Simulation summary

r2SCAN+rVV10 predicts that orthorhombic RbSnCl<sub>3</sub> (space group Pnma, no. 62) has a computed band gap of 3.4 eV. r2SCAN+rVV10 gives ZrNF (space group P4/nmm) a computed band gap of 2.0 eV. In experiments on LiMgVO4 (Cmcm), the band gap is 3.43 eV (powder, UV-Vis diffuse reflectance). HSE06 gives orthorhombic LiMgVO<sub>4</sub> (space group Cmcm, no. 63) a computed band gap of 5.0 eV. When ZrRuSi (Fe2P type, P-62m) is measured, the band gap is 0 eV (a metal, no gap). PBEsol predicts that orthorhombic ZrRuSi (space group Pnma, no. 62) has a computed band gap of 0.0 eV. HSE06 predicts that RaBaO2 (space group R-3m) has a computed band gap of 3.2 eV. HSE06 gives MgAu2I4 (space group I41/a) a computed band gap of 3.0 eV. HSE06 gives triclinic K<sub>2</sub>H<sub>2</sub>TeO<sub>5</sub> (space group P-1, no. 2) a computed band gap of 4.6 eV. r2SCAN+rVV10 gives Na4MgHgF8 (space group Immm) a computed band gap of 3.6 eV. HSE06 predicts that tetragonal SrSnAs<sub>2</sub> (space group I4/mcm, no. 140) has a computed band gap of 0.4 eV. HSE06 gives rhombohedral SmSI (space group R-3m, no. 166) (remark: 4f levels left out) a computed band gap of 3.2 eV. r2SCAN predicts that tetragonal CaMgF<sub>4</sub> (space group I4<sub>1</sub>/a, no. 88) has a computed band gap of 7.9 eV. HSE06+D3 predicts that orthorhombic ThZnAsN (space group Cmc2<sub>1</sub>, no. 36) has a computed band gap of 1.5 eV. r2SCAN predicts that tetragonal Zn(NH<sub>2</sub>)<sub>2</sub> (space group I-42d, no. 122) has a computed band gap of 2.7 eV. HSE06 gives rhombohedral Li<sub>3</sub>SbO<sub>3</sub> (space group R-3, no. 148) a computed band gap of 4.0 eV. HSE06 predicts that cubic K<sub>2</sub>HfTeO<sub>6</sub> (space group Fm-3m, no. 225) has a computed band gap of 4.5 eV. HSE06 gives Rb2CaH4 (space group I4/mmm) a computed band gap of 4.4 eV. HSE06 predicts that orthorhombic PbAlF<sub>7</sub> (space group Imma, no. 74) has a computed band gap of 5.5 eV. HSE06 gives monoclinic Li<sub>3</sub>TcO<sub>5</sub> (space group Pc, no. 7) a computed band gap of 3.0 eV. HSE06 gives orthorhombic YWN<sub>3</sub> (space group Ima2, no. 46) a computed band gap of 1.9 eV. PBEsol predicts that tetragonal Zr<sub>2</sub>VAs<sub>2</sub> (space group P4/nmm, no. 129) has a computed band gap of 0.0 eV. vdW-DF-cx gives rhombohedral LaHBr (space group R-3m, no. 166) a computed band gap of 0.0 eV. r2SCANh predicts that monoclinic NaBa<sub>2</sub>VO<sub>5</sub> (space group P2<sub>1</sub>/m, no. 11) has a computed band gap of 3.1 eV. HSE06 predicts that orthorhombic GaSbO<sub>4</sub> (space group Cmmm, no. 65) has a computed band gap of 2.7 eV. DD-r2SCANH with spin-orbit coupling gives monoclinic SnOBr<sub>2</sub> (space group C2/m, no. 12) a computed band gap of 2.9 eV. r2SCAN+D4 gives AlGeSe (space group R-3m) a computed band gap of 1.1 eV. In the lab, PbI2 (P-3m1) shows a band gap of 2.4 eV (approximate). HSE06 gives rhombohedral PbI<sub>2</sub> (space group R3m, no. 160) a computed band gap of 2.9 eV. r2SCAN gives tetragonal WO(PO<sub>4</sub>) (space group P4/n, no. 85) a computed band gap of 0.9 eV. r2SCAN+U predicts that trigonal KCo<sub>3</sub>O<sub>6</sub> (space group P-31m, no. 162) has a computed band gap of 1.7 eV. HSE06 predicts that spinel Y<sub>2</sub>MgTe<sub>4</sub> has a computed band gap of 1.3 eV. HSE06 predicts that orthorhombic Be<sub>9</sub>Te<sub>6</sub>Se<sub>2</sub>Br<sub>2</sub> (space group Pmm2, no. 25) has a computed band gap of 2.5 eV. r2SCAN+rVV10 predicts that YInF6 (space group P21/m) has a computed band gap of 5.6 eV. Experimentally, ZnCo2O4 (Fd-3m) has a band gap of 1.3 eV (film, x-ray photoemission and absorption with optical spectroscopy). HSE06 predicts that ZnCo2O4 (space group Fd-3m) has a computed band gap of 4.0 eV.